DFT results

TM run on Co3 Cu5 Ru4 [P3m1] finished: calculated band gap E_g = 0.0 eV
r2SCAN+rVV10 run on carbon (C) [R-3m], +1.2% shear strain between [1-100] and [11-20] finished: mean nearest-neighbour distance = 1.412 Å, minimum distance from C to its nearest neighbors = 1.412 Å, distance from C to its farthest first-shell neighbor = 1.423 Å
DFT (PBEsol) run on Hg1 S1 Sn1 [P21/m] finished: average volume per atom = 26 A^3/atom
DFT (r2SCAN) run on Cd2Sn4Se5Te [P3m1], on the lattice of Pb2Sn4Se5Te finished: mean nearest-neighbour distance = 2.865 Å, mean bond length between the Cd site and its 6 nearest neighbours = 3.026 Å
r2SCAN+D3(BJ) run on C28H22O2S4 [P21/c], at 3 GPa finished: distance from C to its farthest first-shell neighbor = 1.434 Å, relative change in volume ΔV/V_0 = -13.57 %
DFT (PBEsol) run on Ca2 O3 Pb1 [P-3m1] finished: E_form = -2.4 eV atom⁻¹
DFT (r2SCAN) run on C6H7NO3 [P21/m] finished: conduction-band effective mass = 2.95 m₀
DFT (PBEsol) run on Au1 K2 Rb3 Sb2 [R-3m] finished: calculated band gap E_g = 0.9 eV
TM run on S1 Si1 U1 [P4/nmm], +1.6% biaxial strain in the (001) plane finished: average volume per atom = 19 A^3/atom [experiment: unstrained S1 Si1 U1 (P4/nmm): volume = 19.59 Å³/atom (diffraction)]
r2SCAN+rVV10 run on S8 Sn1 Ti2 Zr1 [P3m1] finished: hole effective mass m_h* harmonically averaged over directions = 0.971 m₀
hybrid DFT (HSE06) run on Au1 Cs1 S1 [Cmcm] finished: E_form = -0.9 eV atom⁻¹
DFT (r2SCAN) run on Ga1 Ni4 Sb1 Zr2 [P-3m1], -2% uniaxial strain along [1-100] finished: average volume per atom = 15 A^3/atom
DFT (PBEsol) run on Cu2 Mn1 Pt1 [P4/mmm], at 5 GPa finished: a-axis lattice constant = 3.704 Å, c-axis length = 3.671 Å, calculated density = 12.44 g/cm3, mean nearest-neighbour distance = 2.607 Å, minimum distance from Mn to its nearest neighbors = 2.607 Å, distance from Mn to its farthest first-shell neighbor = 2.619 Å
DFT (r2SCAN) run on CrPd4Au3 [I4/mmm], spins ferromagnetic (remark: doubtful: it includes the strain energy of another functional's geometry) finished: E_form = -0.1 eV atom⁻¹
HSE06+D3(BJ) run on titanium disulphide (TiS2) [C2/m] (remark: doubtful: it includes the strain energy of another functional's geometry) finished: E_form = -1.3 eV atom⁻¹ [experiment: TiS2 (A (low-temperature solid), P-3m1): formation enthalpy = -407.1 kJ/mol (298 K)]
DFT (r2SCAN) run on Ba3SrCu4O8 [Cm], +3% biaxial strain in the (010) plane (remark: doubtful) finished: strain-induced change in total energy = 14.20 meV per atom
DFT (PBEsol) run on zinc monosulfide (ZnS) [P3m1], -1.6% biaxial strain in the (11-20) plane finished: conduction-band effective mass = 0.17 m₀ [experiment: unstrained ZnS (F-43m): electron mass = 0.2 m_e (infrared cyclotron resonance in pulsed fields)]
DFT (r2SCAN) run on NiWO4 [P2/c], at 6 GPa finished: a-axis lattice constant = 4.525 Å, unit cell dimension b = 5.608 Å, c-axis length = 4.878 Å, calculated density = 8.225 g/cm3, mean nearest-neighbour distance = 1.874 Å, minimum distance from Ni to its nearest neighbors = 2.008 Å [experiment: NiWO4 (P2/c): a = 4.6, b = 5.666, c = 4.912 Å (powder X-ray diffraction, on the paper's own axes)]
BEEF-vdW run on MnCoCu2Te4 [P-42m] finished: total magnetic moment per atom = 0.0 μ_B/atom
DFT (r2SCAN) run on Ge1 P3 Zr2 [P-4m2], on the lattice of Zr2GeAs3 finished: mean density of states in a window of roughly ±0.2 eV centred on E_F = 0.334 states/eV per atom
DFT (PBEsol) run on Ag2 Al2 Cu1 [I4/mmm] finished: bulk modulus B_0 = 111 GPa
DFT (r2SCAN) run on Y2 Zn17 [R-3m], -1.2% biaxial strain in the (0001) plane finished: average volume per atom = 15 A^3/atom [experiment: unstrained Y2 Zn17 (R-3m): volume = 16.07 Å³/atom (diffraction)]
MACE-MPA-0 (machine-learned potential) run on Rb2CdGeO4 [I-4] finished: G_Hill = 14.77 GPa, VRH-averaged elastic modulus E = 40.06 GPa, stiffness matrix element C11 = 93.60 GPa, stiffness matrix element C12 = 26.33 GPa, stiffness matrix element C13 = 40.24 GPa, stiffness matrix element C33 = 43.83 GPa
rigid-ion Morse (force field) run on ordered Sn0.75Ge0.25O2 [Immm] finished: average volume per atom = 11 A^3/atom